Calculated properties

compound & space group & system & experimental value & method & remark & computed VBM–CBM gap [eV] \\
\hline
LaFe$_{2}$C$_{2}$ & I4/mmm & ε$_{biax}$ = +1.5% in the (001) plane & - & PBEsol+DMFT & - & 0.00 \\
Zr$_{2}$Mo$_{3}$Ir & R$\bar{3}$m & under +4.5% shear between [11$\bar{2}$0] and [1$\bar{1}$00] & - & DFT-PBEsol & - & 0.00 \\
zinc & Fm$\bar{3}$m & - & Zn (P63/mmc): band gap 0 eV (a metal, no gap) & HISS & - & 0.00 \\
wurtzite indium antimonide & - & ε$_{biax}$ = -3% in the (0001) plane & unstrained InSb (zincblende, F-43m): band gap 0.17 eV (300 K) & DFT-r2SCAN & doubtful: the gap is so narrow that the bands may be crossed or inverted & 0.10 \\
LaCo$_{2}$Ge$_{2}$ & I4/mmm & - & - & WC & - & 0.00 \\
TiSi$_{3}$C$_{4}$ & R3m & - & - & RS-DDH & - & 1.77 \\
AgNi2VS4 & P-42m & +1.2% uniaxial strain along [110] & - & DFT-PBEsol & - & 0.00 \\
Cs$_{3}$SO$_{4}$Br & P$\bar{4}$3m & - & - & DD-RSH-CAM & - & 8.04 \\
CsYSe$_{2}$ & R3m & keeping the CsScSe$_{2}$ lattice & - & N12 & - & 1.57 \\
MgScNO & P4/mmm & - & - & DFT-r2SCAN & - & 1.27 \\
Cs$_{2}$ZnGeTe$_{4}$ & I$\bar{4}$2m & keeping the Cs$_{2}$ZnSnTe$_{4}$ lattice & - & DD-r2SCANH & - & 1.99 \\
SnO2 & Pbca & +1.5% biaxial strain in the (001) plane & unstrained SnO2 (P42/mnm): band gap 3.5 eV (approximate) & CAM-B3LYP & doubtful: this method may have relaxed the cell to another structure than the given one & 5.33 \\
Ca$_{2}$AgSb & Fm$\bar{3}$m & - & - & DFT-PBEsol & - & 0.00 \\
ScAlN2 & P3m1 & -2.4% biaxial strain in the (0001) plane & - & RS-DDH & - & 4.32 \\
Ag$_{3}$SO$_{4}$F & P$\bar{4}$3m & at a pressure of 16 GPa & - & DFT-HSE06 & - & 2.53 \\
Pb$_{2}$SSe & I4$_{1}$/amd & - & PbS0.5Se0.5 (alloy, Fm-3m): band gap 0.33 eV (300 K) & DFT-PBEsol & - & 0.17 \\
PbCd$_{3}$S$_{2}$Te$_{2}$ & P3m1 & - & - & HSE12s & - & 1.14 \\
AgCu7 & Fm-3m & - & - & HSE03+SOC & - & 0.00 \\
Zr$_{2}$N$_{2}$O & I4/mmm & - & - & DFT-HSE06 & - & 2.72 \\
Y$_{2}$SeS & R3m & - & - & DFT (LDA) & - & 0.00 \\
BaAu & P6$_{3}$/mmc & - & - & DFT-HSE06 & - & 0.00 \\
Tl3VO4 & Imm2 & -1.5% uniaxial strain along [100] & - & DFT-HSE06 & - & 3.40 \\
TiPdGe & P$\bar{6}$m2 & - & - & HISS+SOC & - & 0.00 \\
La$_{3}$YS$_{4}$ & Cmmm & - & - & DFT-HSE06 & - & 0.00 \\